Q: What does two-component LDA give for SrLa₂O₄ in R-3m, No. 166?
A: The lifetime of delocalized positrons in the perfect lattice is 159 ps.

Q: What does r²SCAN give for Ba₂Bi₃F₁₃ in I4mm, No. 107?
A: The V/N is 14.9 A^3/atom.

As measured, SrBiO2I (Cmcm) has a volume of 22.80 Å³/atom (diffraction).
Q: What does GGA-PBE give for SrBiO₂I in Cmcm, No. 63?
A: The V/N is 24.0 A^3/atom.

Q: What does r2SCAN+rVV10 give for InAlSe₂ in I4/mcm, No. 140?
A: The weight loss as selenium in the first decomposition step is 52.7 %.

Q: What does r2SCAN+D4 give for Ag3PS3 in R3m?
A: The V/N is 20.3 A^3/atom.

Q: What does r2SCANh give for NaBaPdH3 in P63/mmc?
A: The net magnetization is 0.00 Bohr magnetons per atom.

Task: estimate the GGA-PBE result for SrRu₂As₂ in I4/mmm, No. 139.
Answer: rigidity modulus 41 GPa and E 103 GPa

Q: What does r²SCAN give for Os2ReO6 in P21/c?
A: The calculated bandgap is 0.00 eV.

Q: What does r2SCAN+rVV10 give for AgTcF₇ in P1, No. 1?
A: The largest site-resolved magnetic moment is 0.62 μB, the J_s is 0.11 T and the lowest energy among non-FM spin configurations, referenced to FM is 6 meV per magnetic atom.

Task: estimate the r2SCAN+rVV10 result for RbKAgAs in Ama2, No. 40.
Answer: V/N 30.6 A^3/atom

In experiments on SrSiO3 (C2/c), the formation enthalpy is -1633.9 kJ/mol (298 K).
Q: What does r²SCAN give for SrSiO₃ (strontium metasilicate) in Pna2₁, No. 33?
A: The E_form is -3.22 eV per atom.

In experiments on AgGaS2 (I-42d), the band gap is 2.7 eV (77 K, photoluminescence excitation) and the density is 4.58 g/cm³.
Task: estimate the r2SCANh result for chalcopyrite silver gallium sulfide in I-42d, No. 122.
Answer: calculated minimum vertical gap between the valence and conduction bands 2.26 eV, crystallographic density D_x 4.67 g cm⁻³ and decomposition energy (negative if stable) -77 meV atom⁻¹

Q: What does r2SCAN+U give for CoI₂ (cobalt(II) iodide) in I-43m, No. 217?
A: The largest site-resolved magnetic moment is 2.58 μB, the J_s is 0.00 T and the lowest energy among non-FM spin configurations, referenced to FM is -30 meV per magnetic atom.

Q: What does r²SCAN give for double perovskite La₂CuMnO₆?
A: The V/N is 11.7 A^3/atom.

Q: What does r²SCAN give for Sc4Os2TlGa in I4/mmm?
A: The V/N is 18.7 A^3/atom.

Q: What does r2SCAN+rVV10 give for K2Ni3S4 in Fmmm?
A: The net magnetization is 0.00 Bohr magnetons per atom.

Task: estimate the r²SCAN result for Tl₃TaS₄ in I-43m, No. 217.
Answer: clamped-ion permittivity ε_∞ computed with the r2SCAN functional 6.39

Q: What does r2SCANh give for Lu2TiWO8 in P2?
A: The calculated minimum vertical gap between the valence and conduction bands is 4.27 eV, the crystallographic density D_x is 8.58 g cm⁻³ and the decomposition energy (negative if stable) is -6 meV atom⁻¹.

Task: estimate the the Bethe-Salpeter equation (on r2SCAN's bands) result for Cs₂PtF₆ (cesium hexafluoroplatinate(IV)) in P-3m1, No. 164.
Answer: lowest singlet exciton binding energy from the Bethe–Salpeter equation 4.395 eV and ΔE_ST 510.9 meV

Q: What does GGA-PBE give for Sc₄CuTe₂ in I4/mcm, No. 140?
A: The net magnetization is 0.00 Bohr magnetons per atom.

In experiments on La2NiO4 (Cmce), the Néel temperature is 320 K (roughly, in a field of 1 T, by SQUID magnetometry, on a single crystal).
Task: estimate the r2SCAN+U fit to orders, Monte Carlo result for low-temperature orthorhombic La₂NiO₄.
Answer: Néel temperature from energy mapping 173 K

Task: estimate the r2SCAN+rVV10 result for Li₂CuN in P-3m1, No. 164.
Answer: V/N 10.6 A^3/atom

Task: estimate the r2SCAN+U result for LaMnOsO₆ in P312, No. 149.
Answer: E_form -2.23 eV per atom

Task: estimate the r²SCAN result for Fe2ZrF10 in P-6m2.
Answer: E_form -3.12 eV per atom